First-principles data

Q: What does DFT-PBEsol give for NaNCO (space group R3m)?
A: The a is 3.608 Å, the c-axis lattice parameter is 15.10 Å, the D_calc is 1.902 g cm⁻³, the ⟨d_NN⟩ is 1.511 Å, the shortest bond length from C to its first coordination sphere is 1.193 Å and the longest C bond length in the first coordination shell is 1.228 Å.
In the lab, it shows a = 3.576, c = 15.1 Å and a density of 1.937 g/cm³ (F5_1 type).

Q: What does HSE06+D3 give for C6H2Br2N2O (space group P212121)?
A: The a is 4.302 Å, the lattice parameter b is 6.619 Å, the c-axis lattice parameter is 26.99 Å, the D_calc is 2.402 g cm⁻³, the ⟨d_NN⟩ is 1.337 Å and the shortest bond length from C to its first coordination sphere is 1.082 Å.
When it is measured, a = 4.098, b = 6.553, c = 26.857 Å (200 K, diffraction, on the paper's own axes).

Q: What does DFT-r2SCAN give for GaNiTa (space group P-62m)?
A: The a is 6.294 Å, the c-axis lattice parameter is 3.690 Å, the D_calc is 12.18 g cm⁻³, the ⟨d_NN⟩ is 2.466 Å, the shortest bond length from Ga to its first coordination sphere is 2.388 Å and the longest Ga bond length in the first coordination shell is 2.440 Å.

Task: estimate the DFT-PBEsol result for Ni5PtFeMn (space group Amm2) (uniaxial [100] strain of +3%).
Answer: a 3.668 Å, lattice parameter b 7.089 Å, c-axis lattice parameter 7.088 Å, D_calc 10.80 g cm⁻³, ⟨d_NN⟩ 2.456 Å and shortest bond length from Pt to its first coordination sphere 2.493 Å

Q: What does DFT-r2SCAN give for In3AlP3As (space group Cm)?
A: The a is 8.273 Å, the lattice parameter b is 8.259 Å, the c-axis lattice parameter is 7.142 Å, the D_calc is 4.493 g cm⁻³, the ⟨d_NN⟩ is 2.456 Å and the angle β between the conventional lattice vectors a and c is 125.2 degrees.

Task: estimate the DFT-HSE06 result for AlCsS2 (space group C2/c) (uniaxial [010] strain of -2.25%).
Answer: a 7.716 Å, lattice parameter b 12.17 Å, c-axis lattice parameter 5.798 Å, D_calc 2.949 g cm⁻³, ⟨d_NN⟩ 2.603 Å and shortest bond length from Cs to its first coordination sphere 3.655 Å

Q: What does HSE06+D3 give for C2As2F12N2Te4 (space group P21/c) (at 2 GPa)?
A: The a is 6.399 Å, the lattice parameter b is 10.18 Å, the c-axis lattice parameter is 12.66 Å, the D_calc is 4.126 g cm⁻³, the ⟨d_NN⟩ is 1.796 Å and the shortest bond length from N to its first coordination sphere is 1.153 Å.

Task: estimate the rVV10 result for C31H19N3 (space group Cc) (at 1.5 GPa).
Answer: a 16.18 Å, lattice parameter b 13.87 Å, c-axis lattice parameter 8.652 Å, D_calc 1.491 g cm⁻³, ⟨d_NN⟩ 1.167 Å and shortest bond length from H to its first coordination sphere 1.084 Å

Q: What does DFT-r2SCAN give for Mg5Ir6Al (space group Immm)?
A: The a is 4.334 Å, the lattice parameter b is 6.172 Å, the c-axis lattice parameter is 12.99 Å, the D_calc is 12.44 g cm⁻³ and the ⟨d_NN⟩ is 2.624 Å.

Q: What does DFT-PBEsol give for Pd2Ni2GeSi (space group P4/mmm)?
A: The a is 3.960 Å, the c-axis lattice parameter is 10.79 Å, the D_calc is 8.459 g cm⁻³ and the ⟨d_NN⟩ is 2.364 Å.

Q: What does r²SCAN+D3(BJ) give for Bi3S4 (space group R-3m) (biaxially strained by -1.6% in the (0001) plane)?
A: The a is 4.121 Å, the c-axis lattice parameter is 37.01 Å, the D_calc is 6.912 g cm⁻³, the ⟨d_NN⟩ is 2.769 Å, the shortest bond length from Bi to its first coordination sphere is 2.710 Å and the longest Bi bond length in the first coordination shell is 2.849 Å.

Task: estimate the DFT-PBEsol result for CoNiCu3 (space group Imm2) (at 5 GPa).
Answer: a 2.437 Å, lattice parameter b 3.572 Å, c-axis lattice parameter 12.27 Å, D_calc 9.586 g cm⁻³, ⟨d_NN⟩ 2.424 Å and shortest bond length from Co to its first coordination sphere 2.404 Å

Task: estimate the DFT-r2SCAN result for GaInSbAs (space group Cm) (at 1.5 GPa).
Answer: a 14.26 Å, lattice parameter b 4.290 Å, c-axis lattice parameter 7.436 Å, D_calc 5.654 g cm⁻³, ⟨d_NN⟩ 2.552 Å and shortest bond length from Ga to its first coordination sphere 2.452 Å

Task: estimate the DFT-r2SCAN result for ordered CoGa0.2Al0.8 (space group P4/mmm).
Answer: a 2.828 Å, c-axis lattice parameter 14.13 Å, D_calc 6.940 g cm⁻³ and ⟨d_NN⟩ 2.447 Å

Q: What does DFT-r2SCAN give for ordered In2.5Ga0.5Te4 (space group I-4)?
A: The a is 10.17 Å, the c-axis lattice parameter is 9.010 Å, the D_calc is 5.936 g cm⁻³, the ⟨d_NN⟩ is 2.818 Å, the shortest bond length from Te to its first coordination sphere is 2.676 Å and the longest Te bond length in the first coordination shell is 3.246 Å.

Task: estimate the DFT-r2SCAN result for TaMoN (space group P4/nmm) (-1% uniaxial strain along [001]).
Answer: a 3.089 Å, c-axis lattice parameter 7.751 Å, D_calc 13.06 g cm⁻³, ⟨d_NN⟩ 2.186 Å, shortest bond length from N to its first coordination sphere 2.174 Å and longest N bond length in the first coordination shell 2.246 Å
In experiments on unstrained TaMoN (P4/nmm), a = 3.081, c = 7.8 Å (diffraction).

Task: estimate the DFT-PBEsol result for WTiO5 (space group Pmc21) (uniaxial [100] strain of -0.75%).
Answer: a 3.355 Å, lattice parameter b 11.81 Å, c-axis lattice parameter 5.583 Å, D_calc 4.679 g cm⁻³, ⟨d_NN⟩ 1.791 Å and shortest bond length from O to its first coordination sphere 1.722 Å

Q: What does DFT-r2SCAN give for TiWRu3Co3 (space group P-4m2)?
A: The a is 3.711 Å, the c-axis lattice parameter is 7.389 Å, the D_calc is 11.62 g cm⁻³, the ⟨d_NN⟩ is 2.577 Å, the shortest bond length from Ti to its first coordination sphere is 2.624 Å and the longest Ti bond length in the first coordination shell is 2.685 Å.

Q: What does DFT-HSE06 give for TiHfFeLiO6 (space group R3)?
A: The a is 5.170 Å, the c-axis lattice parameter is 13.84 Å, the D_calc is 5.989 g cm⁻³ and the ⟨d_NN⟩ is 1.941 Å.

Q: What does DFT-r2SCAN give for Ga2Pd2PtLa (space group Cmmm) (biaxially strained by -2.4% in the (010) plane)?
A: The a is 5.495 Å, the lattice parameter b is 9.954 Å, the c-axis lattice parameter is 3.904 Å, the D_calc is 10.67 g cm⁻³, the ⟨d_NN⟩ is 2.646 Å and the shortest bond length from Ga to its first coordination sphere is 2.524 Å.

Q: What does DFT-PBEsol give for chalcopyrite cadmium germanium phosphide (space group I-42d) (I-4 ordering)?
A: The a is 5.716 Å, the c-axis lattice parameter is 10.84 Å, the D_calc is 4.632 g cm⁻³ and the ⟨d_NN⟩ is 2.386 Å.
Experimentally, CdGeP2 (chalcopyrite, I-42d) has a = 5.741, c = 10.775 Å (298 K) and a density of 4.48 g/cm³.

Q: What does DFT-r2SCAN give for LaMg4Ba3 (space group P4/mmm)?
A: The a is 4.231 Å, the c-axis lattice parameter is 17.34 Å, the D_calc is 3.467 g cm⁻³ and the ⟨d_NN⟩ is 3.650 Å.

Task: estimate the HSE06+D3 result for SiH4 (space group I-43m) (remark: doubtful: two programs disagree under rVV10).
Answer: a 5.201 Å

Q: What does DFT-r2SCAN give for MoW5N6 (space group P3m1) (biaxially strained by -1% in the (0001) plane)?
A: The a is 2.877 Å, the c-axis lattice parameter is 19.31 Å, the D_calc is 13.19 g cm⁻³, the ⟨d_NN⟩ is 1.994 Å, the shortest bond length from N to its first coordination sphere is 1.977 Å and the longest N bond length in the first coordination shell is 2.070 Å.

Q: What does r²SCAN+D3(BJ) give for C28H14Cl2N4 (space group P-1)?
A: The a is 7.215 Å, the lattice parameter b is 7.984 Å, the c-axis lattice parameter is 9.737 Å, the D_calc is 1.555 g cm⁻³, the ⟨d_NN⟩ is 1.201 Å and the shortest bond length from N to its first coordination sphere is 1.169 Å.

Q: What does DFT-r2SCAN give for CuPt4Co3 (space group P4/mmm)?
A: The a is 2.697 Å, the c-axis lattice parameter is 14.70 Å, the D_calc is 15.84 g cm⁻³ and the ⟨d_NN⟩ is 2.635 Å.

Q: What does DFT-r2SCAN give for Ni3CoGeSi3 (space group R3) (biaxially strained by -1.5% in the (0001) plane)?
A: The a is 6.243 Å, the c-axis lattice parameter is 7.899 Å, the D_calc is 7.322 g cm⁻³, the ⟨d_NN⟩ is 2.334 Å, the shortest bond length from Ni to its first coordination sphere is 2.321 Å and the longest Ni bond length in the first coordination shell is 2.810 Å.

Task: estimate the DFT-r2SCAN result for TiNb2Ru4Al (space group R-3m) (+1% biaxial strain in the (0001) plane).
Answer: a 4.411 Å, c-axis lattice parameter 21.34 Å, D_calc 9.210 g cm⁻³, ⟨d_NN⟩ 2.654 Å, shortest bond length from Al to its first coordination sphere 2.670 Å and longest Al bond length in the first coordination shell 2.701 Å

Task: estimate the DFT-HSE06 result for scheelite-type hafnium germanate.
Answer: a 4.837 Å, c-axis lattice parameter 10.45 Å and D_calc 8.559 g cm⁻³
Experimentally, it has a = 4.849 Å (scheelite, X-ray diffraction).

Task: estimate the DFT-r2SCAN result for PdRh (space group I41/amd) (uniaxial [001] strain of +3%).
Answer: a 3.817 Å, c-axis lattice parameter 7.944 Å, D_calc 12.01 g cm⁻³, ⟨d_NN⟩ 2.699 Å, shortest bond length from Pd to its first coordination sphere 2.699 Å and longest Pd bond length in the first coordination shell 2.754 Å

Task: estimate the DFT-r2SCAN result for Ga2In2PSb3 (space group P3m1) (at 2 GPa).
Answer: a 4.303 Å, c-axis lattice parameter 14.32 Å, D_calc 5.534 g cm⁻³, ⟨d_NN⟩ 2.621 Å, shortest bond length from Ga to its first coordination sphere 2.559 Å and longest Ga bond length in the first coordination shell 2.650 Å

Q: What does DFT-r2SCAN give for Sn4Cu3Au (space group C2/m) (biaxially strained by -0.8% in the (100) plane)?
A: The a is 12.59 Å, the lattice parameter b is 4.187 Å, the c-axis lattice parameter is 7.197 Å, the D_calc is 9.175 g cm⁻³, the ⟨d_NN⟩ is 2.608 Å and the shortest bond length from Sn to its first coordination sphere is 2.653 Å.